Simulation summary

Q: What does DFT (r2SCAN) give for Sc$_{2}$NiSi$_{3}$ (P2$_{1}$/m)?
A: The average volume per atom is 15.2 Å³/atom.

Task: estimate the r²SCAN+rVV10 result for Ta$_{5}$W$_{2}$ (R$\bar{3}$m).
Answer: average volume per atom 17.2 Å³/atom

Task: estimate the DFT (r2SCAN) result for MnGaAl2 (I4/mmm).
Answer: average volume per atom 14.6 Å³/atom

Task: estimate the r²SCAN+rVV10 result for AuIrSe4 (P2/m).
Answer: average volume per atom 21.6 Å³/atom

Task: estimate the vdW-DF-cx result for Ba2CuZn (P63/mmc).
Answer: average volume per atom 35.1 Å³/atom

Q: What does r²SCAN+rVV10 give for wolframite InTaO4 (P2/c)?
A: The average volume per atom is 12.0 Å³/atom.
As measured, it has a volume of 11.98 Å³/atom (diffraction).

Q: What does DFT (r2SCAN) give for Zr$_{2}$V$_{3}$Si$_{4}$ (Pnma) (nonmagnetic calculation)?
A: The average volume per atom is 14.9 Å³/atom.

Q: What does DFT (r2SCAN) give for Heusler Ni$_{2}$TiIn?
A: The average volume per atom is 13.9 Å³/atom.

Q: What does r²SCAN+D4 give for Tb2GeCl2 (P-3m1)?
A: The average volume per atom is 26.7 Å³/atom.

Task: estimate the DFT (r2SCAN) result for Hf$_{3}$Sn (I4/mmm).
Answer: average volume per atom 21.8 Å³/atom

Q: What does r²SCAN+U give for MnFe$_{7}$(AsO$_{4}$)$_{8}$ (Pm)?
A: The average volume per atom is 12.4 Å³/atom.

Q: What does DFT (r2SCAN) give for Nb$_{2}$VAlB$_{8}$ (P6/mmm)?
A: The average volume per atom is 8.7 Å³/atom.

Q: What does DFT (r2SCAN) give for barium magnesium fluoride (Cmc2$_{1}$)?
A: The average volume per atom is 14.5 Å³/atom.
In the lab, it shows a volume of 14.43 Å³/atom (10 K, diffraction).

Task: estimate the DFT (r2SCAN) result for spinel MgAl$_{5}$O$_{7}$N (R3m).
Answer: average volume per atom 9.3 Å³/atom

Task: estimate the r²SCAN+rVV10 result for Sc$_{5}$Ga$_{2}$Sb (Cmcm).
Answer: average volume per atom 21.4 Å³/atom

Task: estimate the PBE0 result for Sr$_{24}$Ca$_{7}$MgO$_{32}$ (R3m).
Answer: average volume per atom 16.4 Å³/atom